AgAlS2 in Pna21, no. 33; HSE12s; calculated energy gap: 3.48 eV; vs lab value: AgAlS2 (I-42d): band gap = 3.19 eV (the energy of the direct band-edge exciton, at 300 K, by thermoreflectance spectroscopy, on a single crystal)